First-principles data

When In2B3N5 (I-4m2) (at 4 GPa) is calculated with r2SCAN, the a is 2.836 Å, the lattice constant c is 22.25 Å, the density is 6.160 g/cm^3, the mean nearest-neighbour (NN) spacing is 1.767 Å, the minimum distance from In to its nearest neighbors is 2.063 Å and the maximum first-shell bond length around indium is 2.099 Å.
When Bi1 F3 (P63/mmc, hexagonal) (at 10 GPa) is calculated with HSE06, the mean atomic volume is 12.1 Å³/atom. Experiment gives Bi1 F3 (Fm-3m) at ambient pressure a volume of 12.09 Å³/atom (295 K, diffraction).
When F3 P1 (Ama2, orthorhombic) is calculated with HSE06+D3, the mean atomic volume is 18.2 Å³/atom.
We ran OFR2 on Al5 In1 Rb4 (Imm2, orthorhombic) (-1% equibiaxial strain in (001)) (remark: doubtful: the gap is so narrow that the bands may be crossed or inverted) and found that its calculated bandgap energy is 0.07 eV.
We ran PBEsol on Ca5 Pt2 Sn1 (I4/mcm, tetragonal) (at the lattice parameters of Sr5Pt2Sn) and found that its elastic stiffness constant C33 is 31.60 GPa, its elastic stiffness constant C44 is 13.90 GPa, its Voigt-Reuss-Hill Poisson ratio ν_VRH is 0.217, its polycrystalline longitudinal elastic wave velocity vl is 2.815 km s⁻¹, its transverse elastic wave velocity in the polycrystal is 1.693 km s⁻¹ and its Debye temperature from elastic constants is 176.6 K.
We ran HSE12+SOC on orthorhombic SrMoO3 (ε_[001] = -0.75%, uniaxial) and found that its calculated bandgap energy is 0.00 eV.
When Sc3Mn2PtGe3 (Amm2) (no spin) is calculated with r²SCAN+rVV10, the electronic density of states near the Fermi level (within about 0.2 eV) is 0.574 states/eV per atom.
We ran PET-OMat-S (machine-learned potential) on Hf1 Ir1 Sb1 (P42/mmc, tetragonal) and found that its ΔE vs. F-43m order is 326.2 meV/atom.
When Bi1 Fe1 O6 Pb2 (Fm-3m, cubic) is calculated with LAK, the magnetic moment is 0.50 μB per atom.
When Al3 Ni1 Pt2 (P-4m2, tetragonal) (at 12 GPa) is calculated with PBEsol, the mean atomic volume is 15.3 Å³/atom.
We ran HSE03 on Hf1 S3 Se3 Zr2 (Cm, monoclinic) (+0.8% equibiaxial strain in (001)) and found that its calculated bandgap energy is 1.27 eV.
We ran MS1 on Ge1 Ni1 V1 (P-6m2, hexagonal) (strained +1.5% in shear between [0001] and [1-100]) and found that its electronic density of states near the Fermi level (within about 0.2 eV) is 0.997 states/eV per atom and its average electron speed at the Fermi level is 1.942 10⁵ m/s.
We ran PBEsol on O6 Ta2 V1 (P42/mnm, tetragonal) (+3% equibiaxial strain in (001)) (remark: not the ground state) and found that its magnetic moment is 0.31 μB per atom.
When HfMnTe4 (P-3m1) is calculated with HSE06, the calculated bandgap energy is 0.00 eV.
We ran PBEsol+D3 on AlSnTe3 (P-31m) and found that its average electron effective mass is 0.08 m_e.
When Fe6 Ga1 Ge1 (P4/mmm, tetragonal) (+3% equibiaxial strain in (001)) is calculated with rSCAN, the magnetic moment is 1.87 μB per atom.
We ran SevenNet-l3i5 (machine-learned potential) on Cd1 Mg6 Rh4 Si4 Zn1 (Cm, monoclinic) and found that its mean atomic volume is 16.7 Å³/atom.
We ran MACE-MPA-0 (machine-learned potential) on Al8 Co4 Ir1 Ni2 Pt1 (Fmm2, orthorhombic) and found that its Voigt–Reuss–Hill shear modulus is 79.30 GPa, its Hill Young's modulus EH is 209.1 GPa, its Voigt-Reuss-Hill Poisson ratio ν_VRH is 0.319, its polycrystalline longitudinal elastic wave velocity vl is 6.105 km s⁻¹, its transverse elastic wave velocity in the polycrystal is 3.151 km s⁻¹ and its Debye temperature from elastic constants is 453.4 K.
When Ca2 Cl2 Te1 (P-3m1, trigonal) is calculated with rev-vdW-DF2, the average electron effective mass is 0.55 m_e.
We ran optB86b-vdW on S5 Se1 Sn4 Te2 (P1, triclinic) and found that its calculated bandgap energy is 0.00 eV.
When Pb1 Sn1 Te2 (Pmmm, orthorhombic) is calculated with MS2 (remark: doubtful: it includes the strain energy of another functional's geometry), the formation energy from the elements is -0.30 eV per atom.
We ran HSE06 on Pb2 S6 Sn3 Zn1 (C2/m, monoclinic) and found that its onset of the high-absorption region (α ≥ 10/μm) is 1.488 eV, its R(589 nm) is 46.81 %, its index of refraction at 589 nm is 4.878, its imaginary refractive index (589 nm) is 1.461, its index of refraction at 193 nm is 1.075 and its imaginary refractive index (193 nm) is 2.163.
We ran SG4 on Ca1 La1 P1 Te1 (R3m, rhombohedral) and found that its B0 is 55 GPa.
When Ca1 Cu1 Ge3 Pd2 Sr1 (P1, triclinic) (ε_[001] = +2%, uniaxial) is calculated with r2SCAN, the a is 6.069 Å, the cell length b is 6.077 Å, the lattice constant c is 9.034 Å, the density is 6.401 g/cm^3, the mean nearest-neighbour (NN) spacing is 2.643 Å and the minimum distance from Cu to its nearest neighbors is 2.387 Å.
When Br5 Ca4 Sb1 (C2/m, monoclinic) is calculated with r2SCAN, the average electron effective mass is 0.48 m_e.
When Ta2Nb3Te4 (Cm) is calculated with PBEsol, the formation energy from the elements is -0.32 eV per atom.
When Cs2 O6 Ru1 Sc1 (Fm-3m, cubic) is calculated with PBEsol, the minimum optical phonon frequency ω_min at the Γ point (imaginary modes negative) is 118.8 cm⁻¹.
When NaBaCdP (P4/nmm) is calculated with PBEsol, the minimum optical phonon frequency ω_min at the Γ point (imaginary modes negative) is 30.91 cm⁻¹.
We ran r2SCAN on InB6N4As3 (Imm2) (-2.4% biaxial strain in the (010) plane) and found that its mean atomic volume is 9.9 Å³/atom.
When Ca2TeF2 (P-3m1) is calculated with HSE06 (remark: doubtful), the harmonic mean of the directional hole effective masses is 0.571 m_e.
When Ni1 Ta7 (Pm-3, cubic) is calculated with SevenNet-0 (machine-learned potential) (remark: without LO-TO splitting), the highest-frequency Γ mode without LO–TO splitting is 191 cm⁻¹.
When Mo1 Nb1 S8 W2 (P3m1, trigonal) (ε_[1-100] = -2.4%, uniaxial) is calculated with HSE12, the calculated bandgap energy is 0.00 eV.